Computed values

* tetragonal zinc monoxide (ZnO) in I4cm, #108, -4.5% biaxial strain in the (110) plane, other dimensions held: PBEsol calculated E_gap 1.09 eV; vs lab value: unstrained ZnO (P63mc): band gap = 3.35 eV (300 K)
* Al2BP2As in P3m1, -1.5% biaxial strain in the (10-10) plane: GW (G₀W₀@r2SCAN) calculated minimum direct band gap 2.176 eV
* stannite-type SnHgCu2Te4, +0.75% biaxial strain in the (001) plane: LDA calculated E_gap 0.00 eV
* trigonal WTiBaO6 in P312, #149: r2SCAN ρ_calc 5.783 g/cc, nearest-neighbor distance averaged over all atoms 2.010 angstrom, a-axis lattice constant 5.207 angstrom, lattice parameter c 5.686 angstrom, average Ti-site bond length (6 nearest neighbors) 1.957 angstrom
* CdHgZn2Se4 in P3m1: Stillinger-Weber (force field) bulk modulus B0 60 GPa
* rhombohedral ZnLaPO in R-3m, #166, on the lattice of YZnPO: DD-RSH-CAM calculated E_gap 2.18 eV; vs lab value: unstrained ZnLaPO (P4/nmm): band gap = 1.5 eV (approximate)
* orthorhombic RhY2Si in Amm2, #38: PBEsol vt (polycrystal) 2.234 km/s, θD^el 270.4 K
* chalcostibite copper antimony disulphide: rVV10 atomic volume 21.8 Å³/atom; vs lab value: volume = 20.69 Å³/atom (diffraction)
* rhombohedral Sc2Y in R-3m, #166: HSE06 calculated E_gap 0.00 eV
* CsPbBiF6 in P312: TASK (remark: doubtful) directionally averaged hole effective mass (harmonic mean) 2.835 m₀
* Ag3TaSSe3 in R3m: PET-MAD-S 1.6+D3(BJ) (machine-learned potential) Hill shear modulus 8.18 GPa, VRH-averaged elastic modulus E 21.93 GPa, second-order elastic constant C11 31.38 GPa, second-order elastic constant C12 14.60 GPa, second-order elastic constant C13 20.08 GPa, second-order elastic constant C33 35.03 GPa
* Sb2N4Se3S in Cm: r2SCAN+D3(BJ) formation energy from the elements -0.11 eV per atom
* hexagonal cadmium(II) selenide, +2% biaxial strain in the (10-10) plane: r2SCAN (remark: without LO-TO splitting) ω_max(Γ) 176 cm-1
* hexagonal CuAuBa in P-6m2, #187: r2SCAN+D3(BJ)-ATM calculated E_gap 0.00 eV
* orthorhombic Sr5BaSi2O10 in Fmm2, #42, -3.6% biaxial strain in the (001) plane, other dimensions held: PBEsol energy difference ΔE with respect to the unstrained lattice 27.67 meV/atom, average of the two in-plane principal stresses (tension taken as positive) -9.404 GPa
* LiHfIrGe in F-43m, on the lattice of LiHfIrSi: PBEsol calculated minimum direct band gap 1.850 eV